crystal & symmetry & experimental value & theory & remark & average volume per atom [Å³ per atom] \\
\hline
Ag2Te2S & C2/m & - & PET-OMAD-S (machine-learned potential) & - & 26.2 \\
Sn3Ag2Se8 & C2/m & - & r²SCAN+rVV10 & - & 25.6 \\
Cu3AgRhNi & I4/mmm & - & GGA-PBEsol & - & 12.5 \\
PtCoZr4 & I422 & - & GGA-PBEsol & - & 18.7 \\
GdMg3 & Fm-3m & volume = 24.41 Å³/atom (diffraction) & GGA-PBEsol & not the ground state & 24.1 \\
WTaZr2Si2 & Pmn21 & - & MACE-MPA-0 (machine-learned potential) & - & 17.4 \\
Sn2BaCs2S4 & C2/m & - & HSE & - & 34.3 \\
AuInO2 & R-3m & - & GGA-PBEsol & - & 14.7 \\
Tl2KF7 & Cmmm & - & GGA-PBEsol & - & 16.6 \\
AgCu2LiCl4 & I-4 & - & GGA-PBEsol & - & 20.7 \\
In3Ag5 & Amm2 & - & PET-OMat-S (machine-learned potential) & - & 19.9 \\
Pb2Sr2Sb2O & I4mm & - & SevenNet-0 (machine-learned potential) & - & 29.7 \\
Nb2TaTi3GeSi2 & Amm2 & - & vdW-DF2 & - & 17.0 \\
Ca2KRbSb2 & P4mm & - & vdW-DF2 & - & 42.0 \\
InTi3 & Pmmn & - & r²SCAN & - & 18.0 \\
LiNa3Fr4Te4 & I-42m & - & HSE & - & 40.6 \\
CrW2TiN2 & P4mm & - & GGA-PBEsol & - & 11.0 \\
Zr6N6Te2S & P-31m & - & HSE & - & 15.9 \\
Cu6Ag & Immm & - & r²SCAN & - & 12.3 \\
Pt7Pd5La2Sb2 & Fmm2 & - & r²SCAN & - & 17.6 \\
PtPd7Zr4Mg4 & Cm & - & BEEF-vdW & - & 18.5 \\
Ti2ZrN3 & P-62c & - & MACE-MPA-0 (machine-learned potential) & - & 11.6 \\
B1 InSe & - & - & r²SCAN+SOC & - & 25.2 \\
CaMg3C6 & Pm & - & Hartree-Fock & - & 14.3 \\
In5AlAsP3Sb2 & Pm & - & GGA-PBEsol & - & 27.9 \\
Al8Ga2P4Sb5As & C2 & - & r²SCAN & - & 24.9 \\
Au2Sc2Mg & P4/mbm & - & GGA-PBEsol & - & 19.9 \\
Zr2NbCN2 & I4/mmm & - & r²SCAN+rVV10 & - & 11.8 \\
Zn4SeTe2S & Cm & - & Stillinger-Weber (force field) & - & 24.9 \\
CoFeTa4 & I422 & - & r²SCAN & - & 15.4 \\
PbCu2S2Se & Cm & - & GGA-PBEsol & - & 21.5 \\
K2BF6 & Cm & - & r²SCAN & - & 14.6 \\